Calculated properties

At the HSE06 level, cobalt distannide [I4/mcm, #140] (under uniaxial strain of +1.2% in the [100] direction) shows an average volume per atom of 17.8 A^3/atom. When unstrained CoSn2 (I4/mcm) is measured, the volume is 18.42 Å³/atom (diffraction).
According to HSE06, NbRuRhCu [Pmmm] (on the lattice of NbRuNiCu) has a theoretical band gap E_g of 0.00 eV.
At the r2SCAN level, Ru4TaCN4 [P3m1, #156] shows an enthalpy of formation of 0.31 eV/atom.
According to RPA@r²SCAN, AlCoFeTi [F-43m, #216] has an enthalpy of formation of -0.51 eV/atom.
According to r2SCAN, Na3K3O2S [Cm, #8] has a conduction-band effective mass of 0.37 m0.
At the GFN1-xTB (tight binding) level, ordered In0.625Al0.375P [Cm, #8] shows an average volume per atom of 24.3 A^3/atom.
According to HSE06, NiCoIr2 [C2/m, #12] has a theoretical band gap E_g of 0.00 eV.
At the PBEsol level, zinc-blende boron phosphide ((110) biaxial strain, ε = -2%) shows an average volume per atom of 11.2 A^3/atom. Experimentally, unstrained BP (F-43m) has a volume of 11.77 Å³/atom (diffraction).
According to HSE06, Pd3Sc2Mg [P4/mmm, #123] (under uniaxial strain of +1.2% in the [110] direction) has an average volume per atom of 17.5 A^3/atom.
According to HSE06, SnSi4Ge2C [Pm, #6] ((001) biaxial strain, ε = -1%) has a near-Fermi-level density of states (DOS, window half-width ≈ 0.2 eV) of 0.071 states/eV per atom, an elastic strain energy of 2.387 meV per atom and an avg. in-plane stress (+ = tension) of -1.855 GPa.
At the HSE06 level, MgMoN2 [P63/mmc] (+4.5% biaxial strain in the (10-10) plane) shows a lowest zone-center optical phonon frequency (negative if imaginary) of 96.55 cm⁻¹.
According to r²SCAN0, Ca4LiB3N6 [Im-3m, #229] (cell parameters taken from LiSr4B3N6) has a theoretical band gap E_g of 3.91 eV.
According to PBEsol, IrNaTe2 [P63/mmc, #194] has an elastic stiffness c13 of 26.72 GPa, an elastic stiffness c33 of 49.54 GPa, an elastic stiffness c44 of 1.99 GPa and a Poisson's ratio (Voigt–Reuss–Hill average) of 0.381.
At the r²SCAN+D3(BJ) level, HfTiSe2Te2 [P-3m1] (+1.5% uniaxial strain along [11-20]) shows a lowest zone-center optical phonon frequency (negative if imaginary) of 26.00 cm⁻¹.
According to PBEsol, GaAlZnSe3Te [P1, #1] has a B_0 of 40 GPa.
According to PBEsol, RuZr5 [Cmmm, #65] has a B_0 of 112 GPa.
According to r2SCAN, Rb2H2S [C2/c, #15] has a D_calc of 2.891 g/cc, an average nearest-neighbor distance ⟨d_NN⟩ of 2.231 Å, a cell parameter a of 9.667 Å, a lattice parameter b of 5.482 Å, a cell parameter along the c axis of 9.526 Å and an angle β between the conventional lattice vectors a and c of 111.1 degrees.
According to PBEsol+D3, SnSrNa2Cl6 [R3, #146] (remark: doubtful: it relaxed to a cell whose proportions differ from the given one's by over 8%) has a conduction-band effective mass of 1.36 m0.
According to r2SCAN, rock-salt zinc(II) oxide [Fm-3m, #225] (strained +5.4% in shear between [110] and [001]) has an elastic strain energy of 8.209 meV per atom and a shear stress τ of 5.051 GPa.
At the PBEsol level, Y2La3Mg [P4/mmm, #123] (uniaxial [110] strain of +1.5%, laterally clamped) shows a near-Fermi-level density of states (DOS, window half-width ≈ 0.2 eV) of 1.440 states/eV per atom, an elastic strain energy of 1.208 meV per atom and a stress along the uniaxial loading direction (positive for tension) of 0.771 GPa.
According to PET-OMAD-S+D3(BJ) (machine-learned potential), ZnN6 [P21/c, #14] (uniaxial [010] strain of +1.5%, laterally clamped) (remark: without LO-TO splitting) has a top zone-centre optical mode of 2276 cm⁻¹.
At the PBEsol level, SnPt2AlSr [I-4m2, #119] shows an elastic stiffness c33 of 148.0 GPa, an elastic stiffness c44 of 34.21 GPa, a directionally averaged bare plasma frequency of 5.515 eV, an in-plane Drude plasma frequency of 6.046 eV, a Drude plasma frequency for light polarized along c of 4.261 eV and a direction-averaged ρλ of 11.85 10⁻¹⁶ Ω m².
According to r²SCANh, aluminum nitride (strained +0.75% in shear between [0001] and [1-100]) has a theoretical band gap E_g of 5.71 eV. When unstrained AlN (wurtzite, P63mc) is measured, the band gap is 6.02 eV (298 K).
At the r2SCAN level, CuNb3 [Cmmm, #65] (remark: without LO-TO splitting) shows a top zone-centre optical mode of 222 cm⁻¹.